Calculated properties

PET-MAD-S 1.6 (machine-learned potential) predicts that BiSbTe [P3m1] has a volume of 34 Å³ per atom.
MACE-MPA-0 (machine-learned potential) gives Ba2PdO3 [Immm] (biaxial ε∥ = +1.5%, (001) plane) a volume of 19 Å³ per atom. As measured, unstrained Ba2PdO3 (Immm) has a volume of 17.39 Å³/atom (diffraction).
LAK gives TiTaSi2 [R-3m] a volume of 17 Å³ per atom.
PBEsol gives GaP [R-3m] a volume of 21 Å³ per atom. Experiment gives GaP (F-43m) a volume of 20.24 Å³/atom (diffraction).
PBE+D3 predicts that Li3In [Fm-3m] has a volume of 18 Å³ per atom.
r2SCAN gives cadmoselite (CdSe) a volume of 29 Å³ per atom. As measured, it has a volume of 28.05 Å³/atom (diffraction).
PET-OMAD-S (machine-learned potential) predicts that Hf2GaAl [Cmmm] has a volume of 18 Å³ per atom.
PBEsol predicts that Pt2NiGe2 [Amm2] (at 2.5 GPa) has a volume of 15 Å³ per atom.
r2SCAN predicts that Li2RhAl [F-43m] has a volume of 13 Å³ per atom. Experiment gives it a volume of 13.57 Å³/atom (diffraction).
PBEsol gives Ni2MnGa [Fm-3m] a volume of 12 Å³ per atom.
PBEsol predicts that VN [P63/mmc] (biaxial ε∥ = -3%, (0001) plane) has a volume of 8 Å³ per atom. As measured, unstrained VN (Fm-3m) has a volume of 8.79 Å³/atom (diffraction).
SevenNet-l3i5 (machine-learned potential) gives GaAl2SbAs2 [I-4m2] (P = 2 GPa) a volume of 25 Å³ per atom.
PBEsol predicts that WTiS4 [Imma] (P = 5 GPa) has a volume of 17 Å³ per atom.
PBE+U gives Mn2OF3 [Imma] a volume of 12 Å³ per atom.
PBE gives Ba2HfTiO6 [Fm-3m] a volume of 14 Å³ per atom.
r2SCAN predicts that tetragonal ZrAl3 has a volume of 17 Å³ per atom. Experimentally, ZrAl3 (I4/mmm) has a volume of 17.26 Å³/atom (diffraction).
PBE gives AuAg2In [Fm-3m] a volume of 19 Å³ per atom.
r2SCAN gives Pd6Ge2Si [P-6] (biaxial ε∥ = -3.6%, (0001) plane) a volume of 15 Å³ per atom.
EAM (force field) predicts that TiAl [P-6m2] (-0.8% biaxial strain in the (11-20) plane) has a volume of 17 Å³ per atom.
SevenNet-l3i5 (machine-learned potential) gives wurtzite CdTe a volume of 36 Å³ per atom. As measured, CdTe (F-43m) has a volume of 34.01 Å³/atom (diffraction).
SevenNet-l3i5 (machine-learned potential) predicts that TiNbO4 [Pmn21] has a volume of 11 Å³ per atom.
GFN1-xTB (tight binding) predicts that wurtzite AlAs (biaxial ε∥ = -3%, (0001) plane) has a volume of 21 Å³ per atom. In experiments on unstrained AlAs (F-43m), the volume is 22.67 Å³/atom (diffraction).
PBEsol predicts that willemite-II Si3N4 (biaxial ε∥ = +1%, (001) plane) has a volume of 10 Å³ per atom. Experiment gives unstrained Si3N4 (P63/m) a volume of 10.39 Å³/atom (200 K, diffraction).
PBEsol predicts that CaMg9Co2 [P6/mmm] (-0.8% uniaxial deformation along [1-100]) has a volume of 22 Å³ per atom.
LDA gives RbCl [P63/mmc] a volume of 40 Å³ per atom. Measurements on RbCl (Fm-3m) find a volume of 35.63 Å³/atom (diffraction).
AM05 predicts that LiInSeTe [I212121] has a volume of 30 Å³ per atom.
Stillinger-Weber (force field) gives CdZn5S6 [P3m1] a volume of 21 Å³ per atom.
LDA predicts that Ti2Ni2GeSi3 [Pm] (biaxial ε∥ = +3%, (001) plane) has a volume of 14 Å³ per atom.
PET-OMat-S (machine-learned potential) predicts that Pb2BiNbO6 [P4/mmm] has a volume of 16 Å³ per atom.
vdW-DF-cx predicts that wurtzite ZnSe has a volume of 23 Å³ per atom. As measured, it has a volume of 22.39 Å³/atom (diffraction).
rev-vdW-DF2 gives MnPS3 [C2/m] a volume of 20 Å³ per atom.
PBE gives SiGeO4 [P21212] a volume of 9 Å³ per atom.